When monoclinic ZnAg2SiSSe3 (space group Cm, #8) is calculated with LDA (remark: doubtful: it includes the strain energy of another functional's geometry), the formation energy per atom is -0.3 eV/atom.
We ran HSE on Hf4CN (space group I-4m2) (remark: doubtful: it includes the strain energy of another functional's geometry) and found that its formation energy per atom is -1.0 eV/atom.
We ran HSE on Ca3SnTe4 (space group Pm-3m) (remark: doubtful: it includes the strain energy of another functional's geometry) and found that its ΔE_mix vs. Fm-3m SnTe and Fm-3m CaTe is -23.83 meV atom⁻¹.
We ran LDA on CuPt-ordered GaAlAs2 (space group R3m) (at 1 GPa) and found that its cell volume per atom is 22 Å³/atom.
When rhombohedral Ga2InSbN4 (space group R3m, #160) is calculated with r²SCAN, the softest optical mode frequency at q = 0 (negative if unstable) is -35.55 cm-1.
We ran r²SCAN on γ-TeO2 (space group P212121) and found that its static dielectric constant κ is 15. Measurements on TeO2 (paratellurite, P41212) find a static permittivity of 23.44 (single crystal, 300 K).
When Rb2PtS2 (space group Immm) is calculated with r²SCAN, the unit-cell parameter a is 3.649 Å, the unit cell dimension b is 7.331 Å, the unit cell dimension c is 9.878 Å, the density is 5.406 g cm⁻³ and the average nearest-neighbour interatomic distance is 2.783 Å. In experiments on it, a = 3.64, b = 7.33, c = 9.87 Å (diffraction, on the paper's own axes).
We ran GGA-PBEsol on rock-salt HfN (space group Fm-3m) (+2% biaxial strain in the (111) plane, other dimensions held) and found that its computed E_gap is 0.0 eV. In experiments on unstrained HfN (Fm-3m), the band gap is 0 eV (a metal, no gap).